DFT results

Crystal	Space group	System	Method	Remark	Result	experimental value
Ge3SeTe2	I4/mmm, no. 139	-	revTPSS	doubtful: the gap is so narrow that the bands may be crossed or inverted	theoretical lowest direct bandgap 0.099 eV	-
AgInTe2 (silver indium telluride)	P3m1, no. 156	+1.6% biaxial strain parallel to (0001)	DFT-PBEsol	-	mean atomic volume 33.9 Å³ per atom	unstrained AgInTe2 (I-42d): volume = 33.02 Å³/atom (diffraction)
Sc5SiTe4	I4/m, no. 87	-	DFT-PBEsol	without LO-TO splitting	highest-frequency Γ mode without LO–TO splitting 367 cm^-1	-
In2GaAs3 (indium gallium arsenide)	I4/mmm, no. 139	-	DFT-HSE06	-	DOS near EF (about ±0.2 eV) 0.470 states/eV per atom	-